* Sc1 Se2 Y1 (R3m): r²SCAN+rVV10 cell volume per atom 22.1 Å³/atom
* Br1 I2 K3 (P-3m1): r²SCAN magnetization M 0.00 Bohr magnetons per atom
* Ga2 Ge4 O12 (P-1), (001) surface: r²SCAN+rVV10 surface energy 0.17 J/m²
* Bi2 Se1 Te2 (R-3m), temperature: 600, bands: hse06, doping: 19: Boltzmann transport in two models of scattering (r²SCAN's bands fitted to HSE06's, with spin-orbit coupling) dual-sign Seebeck coefficient at 600 K -15 uV/K
* Lu2 Pb1 Se4 (Pnma), (100) surface: r²SCAN surface energy 0.49 J/m²
* O1 Se1 Zn2 (I-42d), (103) surface: r²SCAN surface energy 0.65 J/m²
* Ga1 In1 Pt2 (P2_1/m): r²SCAN, from the optical spectrum conduction-electron plasma energy 6.27 eV
* Fe3InGe2 (P6/mmm): r²SCAN compression modulus 117 GPa
* sodium tetrachloroindate (NaInCl4) (P2/c), temperature: 300, carriers: electrons, doping: 19: r²SCAN's bands with HSE06's correction to the gap (with spin-orbit coupling) theoretical band gap with SOC 4.45 eV
* Ge1 O8 Ti3 (C222): HSE theoretical lowest direct bandgap 4.07 eV, density 4.29 g/cm³, energy relative to competing phases 27 meV per atom
* Bi3 In1 S6 (R3m): r²SCAN+rVV10 G 17 GPa, elastic modulus (E) 43 GPa
* alpha-zirconium, (10-12) surface: r²SCAN WF 3.42 eV [lab value: Zr (P63/mmc): work function = 4.12 eV (thermionic emission)]
* C1 Ge1 Hf3 (Cmcm): r²SCAN G 103 GPa, elastic modulus (E) 257 GPa
* Li2EuSiTe4 (I-42m): r²SCAN compression modulus 29 GPa
* molybdenum(III) oxide (Mo2O3) (R-3c): r²SCAN+U, with HSE06's ε∞ static dielectric constant ε_0 11.5
* Co1 Mn6 Os1 (Cmmm): r²SCAN+DMFT at 600 K with a fixed double counting relative change in ρ at one-tenth of the assumed scattering rate 5 %, paramagnetic PF (DMFT, 600 K) 0.0 μW/(cm K²), paramagnetic DMFT electronic thermal conductivity at 600 K 14.3 W/m·K
* Ca2 O8 Ti3 (C2/m): DD-r²SCANH theoretical band gap 5.25 eV
* triphylite (lithium iron phosphate): r²SCAN+U (remark: without scattering by spins) a-axis lattice thermal conductivity κ_lat at 300 K (r2SCAN+U, phonon BTE) 2.34 W/m·K, b-axis lattice thermal conductivity κ_l at T = 300 K from Boltzmann transport theory at the r²SCAN+U level 4.19 W/m·K, κ_L along c at 300 K (r2SCAN+U, phonon BTE) 3.26 W/m·K, lattice thermal conductivity along the most conductive direction at 300 K (BTE, r2SCAN+U) 4.19 W/m·K, average lattice thermal conductivity of the isotopically pure crystal at 300 K (BTE, r2SCAN+U) 3.29 W/m·K
* Ba2 Mo1 O4 (I4/mmm): r²SCAN formation enthalpy -2.72 eV per atom
* LiAlSi (F-43m): r²SCAN G 61 GPa, elastic modulus (E) 141 GPa
* C1 Zn1 Zr2 (Cmcm): r²SCAN density 6.59 g/cm³, energy relative to competing phases 11 meV per atom, cohesive energy per atom 5.80 eV per atom, density of states at the Fermi energy 0.37 per eV per atom
* Cu3HgI3 (C2/m): HSE06, with r²SCAN's spin-orbit correction theoretical photodiode E_g 2.70 eV
* Ta2 W1 (I4/mmm): r²SCAN+rVV10 density 17.68 g/cm³, energy relative to competing phases -1 meV per atom, cohesive energy per atom 8.44 eV per atom, density of states at the Fermi energy 0.88 per eV per atom
* Ag1 Cu6 Mo5 O24 V1 (P1): r²SCAN+U formation enthalpy -1.53 eV per atom
* Mg8 Mn3 O11 (R-3m): Boltzmann equation in r²SCAN+U (remark: without scattering by spins) ratio of maximum to minimum directional lattice thermal conductivity at 300 K from the Boltzmann transport equation with r2SCAN+U 1.61, lattice thermal conductivity along the least conductive direction at 300 K (BTE, r2SCAN+U) 8.77 W/m·K, mean phonon thermal conductivity κ_ph at 300 K calculated using r2SCAN with a Hubbard U correction 12.34 W/m·K
* Ca4 Mn1 O5 (C2/m): r²SCAN+U cell volume per atom 13.2 Å³/atom
* Ni1 Te2 V1 (Pmna): r²SCAN+rVV10 T_vis (daylight, 10 nm thick film) 29 %, −ε′/ε″ (1550 nm) 0.00, reflectivity R(λ = 1550 nm) 51 %, reflectivity difference ΔR between polarisations at λ = 1550 nm 19 points
* Ge1 Mg4 Si1 (R-3m): r²SCAN compression modulus 57 GPa
* Hf2 N2 Sc1 (Immm): the bands' velocities (r²SCAN, with PBEsol's spin-orbit correction) Drude plasma frequency from r2SCAN, SOC-corrected where applicable 4.27 eV
* cubic indium nitride: r²SCAN, at 300 K with vibrations r2SCAN volume at 300 K including vibrational effects 15.73 Å³/atom [lab value: InN (P63mc): volume = 15.39 Å³/atom (diffraction)]
* F6 Mg1 Pd1 (R-3): a fit to the RPA's screening (on r²SCAN's bands) screening parameter μ 1.39 Å⁻¹
* Ba1 Sb2 Sn1 (Pnma): r²SCAN+rVV10 formation enthalpy -0.58 eV per atom